compound; space group; system; method; remark; mean atomic volume [Å^3/atom]; measured
intermetallic W3MoRu2; Cmmm, no. 65; -; BEEF-vdW; -; 16; -
strontium scandium selenide SrSc2Se4; Fd-3m, no. 227; -; DFT-PBEsol; -; 28; -
PtZn; P4/nmm; -; DFT-r2SCAN; -; 15; PtZn (P4/mmm): volume = 14.40 Å³/atom (diffraction)
Na2Ca2AsP; P-4m2, no. 115; -; PET-OMat-S (machine-learned potential); -; 27; -
Ag2B2TeS2Se; C2, no. 5; -; DFT-PBEsol; -; 18; -
aluminum ruthenium arsenide AlRuAs; P4/nmm, no. 129; -; MACE-MPA-0 (machine-learned potential); -; 16; -
GeSi7; P-4m2, no. 115; [001] axis strained uniaxially by -1.5%; Tersoff (force field); -; 20; -
intermetallic Rh5Pt; P4/mmm, no. 123; -; r²SCAN+rVV10; -; 14; -
silver copper aluminum selenide AgCuAl2Se4; I-42m, no. 121; -; DFT-PBEsol; -; 23; -
Ga4AsSb3; Pmm2, no. 25; -; DFT (LDA); -; 26; -
In5P4Sb; I-4; -; PET-OMat-S (machine-learned potential); -; 28; -
CaIn2PbI3Br3; P1, no. 1; -; DFT (LDA); doubtful: it relaxed to a cell whose proportions differ from the given one's by over 8%; 36; -
calcium tin sulfide CaSnS3; Pnma, no. 62; -; DFT-PBEsol; -; 22; -
HfZrTa2V4Ge4; I4mm, no. 107; -; DFT-HSE06; -; 16; -
Sr2OIBr; Ima2; +0.75% biaxial strain in the (100) plane; DFT-HSE06; -; 31; -
strontium telluride SrTe; P63/mmc, no. 194; at 4.5 GPa; PET-MAD-S 1.6 (machine-learned potential); -; 34; -
Al8NP7; P-4m2, no. 115; -; GFN1-xTB (tight binding); -; 20; -
intermetallic HfAu4; I4/m, no. 87; [001] axis strained uniaxially by +0.5%; DFT-r2SCAN; -; 18; -
barium silver gold antimonide Ba2AgAuSb2; Pc, no. 7; -; DFT-PBEsol; -; 30; -
zinc-blende ZnS; F-43m; +1% uniaxial strain along [001]; PET-MAD-S 1.6 (machine-learned potential); -; 20; unstrained ZnS (F-43m): volume = 19.78 Å³/atom (diffraction)
calcium tin sulfide CaSn2S3; I4/mmm, no. 139; -; DFT-r2SCAN; -; 24; -
B3 BeSe; -; -; PET-OMat-S (machine-learned potential); -; 17; -
GeTe2; P21/c, no. 14; at 6 GPa; HSE06+D3(BJ); -; 25; -
Ag3Ga; Pm-3m; -1.6% biaxial strain in the (111) plane; DFT-HSE06; -; 17; -
La3CSb; Pm-3m; -; MS1; -; 28; -
intermetallic HfFeIrIn; F-43m, no. 216; -; DFT-r2SCAN; -; 16; -
intermetallic LuYBi2; C2/m, no. 12; -; MACE-MPA-0 (machine-learned potential); -; 31; -
intermetallic CaCuZn2Sn; Fmm2, no. 42; -; HISS+SOC; -; 20; -
intermetallic HfAuZnIn; F-43m, no. 216; -; SCAN+rVV10; -; 18; -
LaLiBi2; P4/nmm; -; PET-OMat-S (machine-learned potential); -; 29; -
potassium rhodium selenide KRhSe2; R3m, no. 160; -; DFT-r2SCAN; -; 23; -
TeAsCl; P63mc, no. 186; [1-100] axis strained uniaxially by +2.4%; rVV10; -; 28; -